| crystal | symmetry | system | functional | remark | result | measured |
|---|---|---|---|---|---|---|
| Tl2LiMnH6 | P-3m1 | - | GGA-PBEsol | doubtful | a 5.169 Å; c-axis length 5.004 Å | - |
| AgNi3Al4 | P4/mmm | - | r2SCAN+rVV10 | - | V/N 12.7 Å3/atom | - |
| TiAl2 | I41/amd | +2% biaxial strain in the (001) plane | r²SCAN | - | a 4.027 Å; c-axis length 23.88 Å; D_calc 3.494 g/cc; average distance from each atom to its closest neighbor 2.738 Å; minimum first-shell distance around Ti 2.741 Å; maximum first-shell bond length around titanium 3.013 Å | unstrained TiAl2 (HfGa2 type, I41/amd): a = 3.976, c = 24.36 Å; unstrained TiAl2 (I41/amd): density = 3.512 g/cm³ (X-ray density) |
| Pd8Zn2Bi | C2/m | - | BEEF-vdW | - | computed band-gap energy 0.00 eV | - |
| Hf2ZrTiO8 | P-42m | +1% biaxial strain in the (001) plane | MACE-MPA-0 (machine-learned potential) | - | V/N 11.2 Å3/atom | - |
| ScSe3 | Cmcm | +1.2% uniaxial strain along [010] | rev-vdW-DF2 | - | V/N 21.4 Å3/atom | - |
| In2S2Te | R3m | -1.5% uniaxial strain along [0001] | r2SCAN+D3(BJ) | - | mean density of states in a window of roughly ±0.2 eV centred on EF 0.225 states/eV per atom; total energy per atom referenced to zero strain 0.561 meV per atom; uniaxial stress σ (positive in tension) -0.518 GPa | - |
| Hf3NbCN2 | Imm2 | +1% uniaxial strain along [001] | r²SCAN | - | V/N 13.2 Å3/atom | - |
| MnPtSe4 | C2/m | - | r2SCAN+rVV10 | - | average nearest-neighbor distance at the 3-coordinate Se site 2.511 Å | - |
| YPd5Te | P4/mmm | - | r²SCAN | - | mean density of states in a window of roughly ±0.2 eV centred on EF 0.372 states/eV per atom | - |
| PtSn2Nb2S10 | P-3m1 | at 2 GPa | rev-vdW-DF2 | - | mean density of states in a window of roughly ±0.4 eV centred on EF 0.277 states/eV per atom | - |
| MoRu3Si2 | P4/mmm | - | r2SCAN-L | - | mean density of states in a window of roughly ±0.2 eV centred on EF 0.420 states/eV per atom | - |
| Ba3MgTa2O9 | P-3m1 | - | GGA-PBEsol | - | conduction-band effective mass 0.68 m0 | - |
| MgGaF5 | C2/c | -1.2% biaxial strain in the (100) plane | r²SCAN | - | hole effective mass (harmonic mean over directions) 3.498 m0; total energy per atom referenced to zero strain 3.348 meV per atom; average in-plane normal stress (+ tensile, − compressive) -3.080 GPa | - |
| Cu4ZnHgGe2S2Se6 | Cm | - | HSE | - | computed Eg (direct) 0.859 eV | - |
| SrIr2P2 | I4/mmm | - | optB88-vdW | - | computed band-gap energy 0.00 eV | - |
| BaPt | P63/mmc | - | GGA-PBEsol | - | V/N 29.2 Å3/atom | volume = 30.01 Å³/atom (293 K, diffraction) |
| Sr2Mn4Si3Ge | Amm2 | - | HSE | - | computed band-gap energy 0.00 eV | - |
| BaSrTiRuO6 | F-43m | +1.5% uniaxial strain along [111] | HSE | - | maximum local spin moment 1.485 μB | - |
| Ti2PdAg | Fm-3m | - | PBEsol+DMFT | - | computed band-gap energy 0.00 eV | - |
| C3H20Cl2N2O5Pt | P-1 | at 0.5 GPa | DD-r2SCANH | - | computed Eg (direct) 5.712 eV | - |
| HfZrTiPtS8 | P2/m | - | HSE | - | computed band-gap energy 1.06 eV | - |
| ZrAgGa | P-62m | - | r²SCAN | - | c33 166.4 GPa; c44 65.84 GPa; νH 0.319; isotropic aggregate VP 4.831 km/s; S-wave velocity of the polycrystalline material 2.492 km/s; θD^el 314.1 K | - |
| Ba3SrAu2O | P1 | - | MACE-MPA-0 (machine-learned potential) | - | V/N 33.7 Å3/atom | - |